## LiNbO3-type magnesium titanium trioxide
hybrid DFT (HSE06) results
theoretical band gap: 5.18 eV
measured: MgTiO3 (R-3): band gap = 3.7 eV (298 K)

## GaPdZr$_{2}$ (P4/mmm, no. 123), (110) facet, film 4.3 angstroms in thickness
v2-sregTM results
theoretical band gap: 0.00 eV

## AgMoZr6 (100) (C2/m, #12), thickness t = 11.6 Å
hybrid DFT (HSE06) results
theoretical band gap: 0.00 eV

## InGa2P3 (C2), (100) surface, 17.7 Å film
HLE17 results
theoretical band gap: 1.81 eV

## LaCN$_{2}$F, slab model of the (110) surface, film thickness ~13 Å, plane indexed on the ordered lattice
hybrid DFT (HSE06) results
theoretical band gap: 4.11 eV

## ordered Sn$_{0.3}$Ge$_{0.3}$Si$_{0.4}$ (Imm2, no. 44)
DFT (r2SCAN) results
theoretical band gap: 0.16 eV

## InScYN$_{3}$ (P4/nmm, no. 129)
hybrid DFT (HSE06) results
theoretical band gap: 1.65 eV

## BiNbO4 (I41/a)
DFT (PBEsol) results
theoretical band gap: 2.81 eV
measured: BiNbO4 (Pnna): band gap = 3.08 eV (powder, diffuse reflectance)

## Sr2Bi2O2Se3 (C2/m), (010) surface, 4.1 Å film
DFT (PBEsol) results
theoretical band gap: 2.29 eV

## Ti2TaNb3 (P-1), (010) surface, 10.7 Å film
hybrid DFT (HSE06) results
theoretical band gap: 0.00 eV

## Pb$_{3}$S$_{2}$Se (Immm, no. 71), (100) facet, film 8.4 angstroms in thickness
DFT (r2SCAN) results
theoretical band gap: 1.54 eV

## Sc$_{4}$AsSe$_{4}$ (I4/m, no. 87)
HISS results
theoretical band gap: 0.00 eV

## Mn5FeCo6 (Cmmm), (010) surface, 6.0 Å film
HISS results
theoretical band gap: 0.00 eV

## Ru$_{2}$Cr (Pnma, no. 62)
TM results
theoretical band gap: 0.00 eV

## Nb$_{2}$TiN$_{3}$ (P-6m2, no. 187), (11-20) facet, film 7.3 angstroms in thickness
hybrid DFT (HSE06) results
theoretical band gap: 0.00 eV

## scheelite lutetium orthoniobate, (001) facet, film 10.7 angstroms in thickness
hybrid DFT (HSE06) results
theoretical band gap: 5.33 eV

## CsBr3 (Pnma)
HISS results
theoretical band gap: 4.03 eV

## Ba$_{3}$Si$_{2}$GeO$_{9}$ (R-3m, no. 166)
DFT (PBEsol) results
theoretical band gap: 3.61 eV

## In2SeS (Pmn21), (110) surface, 11.4 Å film
hybrid DFT (HSE06) results
theoretical band gap: 1.35 eV

## ZrTiPt2Pd4 (P4/mmm)
HISS results
theoretical band gap: 0.00 eV

## ZnPdRhY (F-43m, no. 216), (110) facet, film 4.5 angstroms in thickness
HLE17 results
theoretical band gap: 0.00 eV

## cadmium(II) telluride (P4$_{2}$/mnm, no. 136)
hybrid DFT (HSE06) results
theoretical band gap: 1.75 eV
measured: CdTe (F-43m): band gap = 1.5 eV (bulk)

## AlIn$_{8}$ (I4/mmm, no. 139), (100) facet, film 5.1 angstroms in thickness
DFT (LDA) results
theoretical band gap: 0.00 eV

## GaAl2PSb2 (Cm)
r²SCAN-L results
theoretical band gap: 0.98 eV

## Mg2ScPd (F-43m), (110) surface, 9.4 Å film
hybrid DFT (HSE06) results
theoretical band gap: 0.00 eV

## PdIn, (001) film, about 10 Å thick, with Cd for the outermost In
GAM results
theoretical band gap: 0.00 eV

## AlCo$_{3}$Sc$_{2}$, slab model of the (10-10) surface, film thickness ~9 Å, plane indexed on the ordered lattice
hybrid DFT (HSE06) results
theoretical band gap: 0.00 eV

## SnCuPd (I4/mmm, no. 139), (001) facet, film 6.8 angstroms in thickness
hybrid DFT (HSE06) results
theoretical band gap: 0.00 eV

## RhKSe$_{2}$ (P-3m1, no. 164), (10-10) facet, film 16.5 angstroms in thickness
HISS+SOC results
theoretical band gap: 1.69 eV

## WMoSi2 (P4mm), (110) surface, 11.2 Å film
hybrid DFT (HSE06) results
theoretical band gap: 0.00 eV

## Al$_{3}$Pd (Pnma, no. 62)
hybrid DFT (HSE06) results
theoretical band gap: 0.00 eV

## Zr$_{2}$Hf$_{3}$S$_{9}$Te (Cm, no. 8), 2D slab, 2 layers thick
rVV10 results
theoretical band gap: 0.16 eV